Computed values

## beta-V2O5, Gd(V) (9-fold site), on 1 of 8 sublattice sites
r2SCAN+D3(BJ) results
net spin magnetization integrated over the cell: 7 μ_B
highest spin moment of any atom: 6.913 μ_B

## SrLa2 (110) (I4/mmm), t_film = 13.2 Å
DFT-PBEsol results
remark: doubtful
mean density of states in a window of roughly ±0.2 eV centred on EF: 1.530 states/eV per atom

## Hf2ZrSiC4 (11-20) (P3m1), t_film = 7.0 Å
DFT-HSE06 results
electron affinity (EA): 2.41 eV

## wolframite-type ScNbO4 (P2/c), In(Sc), on 1 of 4 sublattice sites
DFT-HSE06 results
calculated largest spacing between adjacent energy levels near the Fermi level: 5.132 eV
calculated occupied-unoccupied gap: 5.132 eV
measured: ScNbO4 (P2/c): optical gap 4.8 eV (from a fit with excitons, not a Tauc plot, at room temperature, by diffuse reflectance, on a powder)

## Hf3Co2Zn3 (P-62m)
DFT-PBEsol results
B0: 139 GPa

## Ni3C (P6_322), C(i)⁰, cell size N_atoms = 24
AM05 results
mean density of states in a window of roughly ±0.4 eV centred on EF: 0.539 states/eV per atom

## RuInO4 (P2/c), (001) surface, 10.4 Å film
DFT-HSE06 results
remark: not the ground state
calculated energy gap: 1.68 eV

## Ti2Al5 (C2/m)
DFT-PBEsol results
ΔEf: -0.21 eV/atom

## TaMoNiAl (F-43m), (110) surface, 6.5 Å film
HISS results
WF: 4.58 eV

## Al7N4P3 (Cm), O(P) (site 3 of 3), on 1 of 6 sublattice sites
DFT-PBEsol results
substitution energy E_sub: -3.43 eV

## Rb2PdO2 (010) (Immm), t_film = 6.1 Å
MS0 results
VBM depth below vacuum: 0.85 eV

## Ti4CoPd (P4/mmm)
DFT-PBEsol results
magnetization M: 0.07 Bohr magnetons per atom